Simulation summary

Formula & Symmetry & Theory & Largest share of its atoms other than O and H that dissolve or leave as gas at pH 14 from 0.6 to 1.5 V [%] & Volume of the solids with oxygen that it turns into where it is least stable at pH 14 from 0.6 to 1.5 V, over its own & Largest driving force to decompose in water at pH 14 from 0.6 to 1.5 V [eV per atom] \\
\hline
BiCoO3 & Pnma & a Pourbaix diagram (r²SCAN+U, with tabulated energies of ions and oxides) & 100 & 1.2 & 0.14 \\
Ni3Co3O8 & R-3m & a Pourbaix diagram (r²SCAN+U, with tabulated energies of ions and oxides) & 100 & 0.0 & 0.12 \\
A-site-ordered perovskite YCu3Mn4O12 & - & a Pourbaix diagram (r²SCAN, with tabulated energies of ions and oxides) & 88 & 0.3 & 0.13 \\
CaMn7O12 & Im-3 & a Pourbaix diagram (r²SCAN, with tabulated energies of ions and oxides) & 100 & 0.0 & 0.35 \\